GGA-PBEsol gives C4 Mo1 Si1 Ti2 in #156 (-2% (0001) biaxial strain) a calculated E_gap of 0.0 eV. HSE06 hybrid DFT predicts that Ga1 Hg1 Se2 in #140 (at p = 8 GPa) has a calculated E_gap of 0.0 eV. CAM-B3LYP gives B2 P1 Sb1 in #26 a calculated E_gap of 3.9 eV. DD-PBE0 gives B3 BeSe ((111)-plane biaxial strain: -3%, cell clamped out of plane) a calculated E_gap of 3.3 eV. In the lab, unstrained BeSe (F-43m) shows a band gap of 4.2 eV. PBEsol+DMFT predicts that Co1 Ni5 Pt2 in #65 (using the CoFe2Ni5 cell parameters) has a calculated E_gap of 0.0 eV. HSE06 hybrid DFT gives Gd2CN2O2 in P-3m1 (-1.6% biaxial strain in the (0001) plane) a calculated E_gap of 5.1 eV. HSE06 hybrid DFT predicts that alpha-Li3N (-2% (0001) biaxial strain) has a calculated E_gap of 2.1 eV. Experiment gives unstrained Li3N (P6/mmm) a band gap of 2.2 eV (300 K). r2SCAN meta-GGA predicts that hexagonal diamond Si in P63/mmc (+0.75% shear strain between [11-20] and [0001]) has a calculated E_gap of 0.6 eV. When unstrained Si (4-layer polytype, P63/mmc) is measured, the band gap is 1.2 eV (optical transmission). r2SCAN-L predicts that Cu2 O2 Sr1 in #141 (+2.25% strain along the [110] axis, no transverse cell relaxation) has a calculated E_gap of 2.0 eV. Measurements on unstrained Cu2 O2 Sr1 (I41/amd) find a band gap of 3.3 eV (298 K). HSE06 hybrid DFT predicts that β-Li3PO4 (under uniaxial strain of -2% in the [100] direction) has a calculated E_gap of 7.9 eV. In experiments on unstrained Li3PO4 (γ, Pnma), the band gap is 8.0 eV (single crystal). HSE06 hybrid DFT gives MgSiO3 post-perovskite in #63 (-1% (001) biaxial strain) a calculated E_gap of 7.3 eV. As measured, unstrained MgSiO3 (enstatite, Pbca) has a band gap of 8.8 eV (300 K, normal-incidence specular reflectance). LC-ωPBE gives S4 Se6 Zr5 in #156 a calculated E_gap of 5.5 eV. rev-vdW-DF2 gives Al1 Sc6 Sn1 in #123 a calculated E_gap of 0.0 eV. HSE06 hybrid DFT gives Ag3 Au2 Mg2 Pd5 in #8 (at p = 5 GPa) a calculated E_gap of 0.0 eV. GGA-PBEsol gives Br10 Cl2 Cs3 Ir2 Rb1 in #25 (at p = 4 GPa) a calculated E_gap of 0.0 eV. r2SCAN meta-GGA predicts that Al1 In1 O8 W2 in #8 has a calculated E_gap of 1.2 eV.